First-principles data

Nd₂Si₂O₇ (space group C2/m, No. 12) | r2SCAN | average sound velocity v_m 3.03 km/s | highest acoustic velocity v_max over all propagation directions 7.98 km/s | minimum sound velocity over all directions 1.19 km/s | longitudinal acoustic impedance of the polycrystalline aggregate 29.9 MRayl | minimum lattice thermal conductivity at room temperature (Cahill model) 0.97 W/(m K)
zinc-blende MgS | GW (G₀W₀@r2SCAN) | theoretical E_g 5.55 eV
AgCdAlTe₃ (space group Cm, No. 8) | HSEsol | theoretical E_g 1.30 eV
Bi₂SbTe₃ (space group P3̄m1, No. 164) | r2SCAN+rVV10, harmonic | RMS displacement of Sb along one axis at 298 K (r2SCAN+rVV10) 0.1209 Å
Sc₃ZrO (space group P4/mmm, No. 123) | r2SCAN | ratio of the second-largest to the largest principal plasma energy 0.87 | total solar absorptance of a smooth, flat surface 48 % | visible light transmittance of a film 10 nm thick 35 % | −ε_1/ε_2 at 633 nm 0.14 | reflectance at 633 nm 52 % | 633 nm reflectivity contrast between light polarizations 8 points
YZrN₂ (space group R3̄m, No. 166) | isotropic Eliashberg theory in r2SCAN | isotropic Migdal–Eliashberg critical temperature 1.8 K
Na₃NbO₄ (space group Pmn2₁, No. 31) | r2SCAN+U+rVV10 | volume 15.3 Å3/atom; vs observed: Na3NbO4 (C2/m): volume 12.25 Å³/atom (300 K, diffraction)
full-Heusler Co₂TiGe | the RPA on formation and cohesion (on r2SCAN's orbitals) (remark: from ferromagnetic hcp Co and hcp Ti) | energy of formation from the elements within the RPA -0.44 eV atom⁻¹; vs observed: formation enthalpy -237.2 kJ/mol (powder, 298 K, high-temperature direct synthesis calorimetry)
HfGeS (space group P4/nmm) | r2SCAN+rVV10 | E_form -1.23 eV atom⁻¹
Ge₃P₄ (space group P4̄3m, No. 215) | r2SCAN | magnetic moment per atom 0.00 μB per atom
AcOF (space group F-43m), (211) surface | r2SCAN | surface formation energy 1.00 J/m^2
Tl3BSe2S (space group P21/m) | HSE06 | theoretical E_g 1.22 eV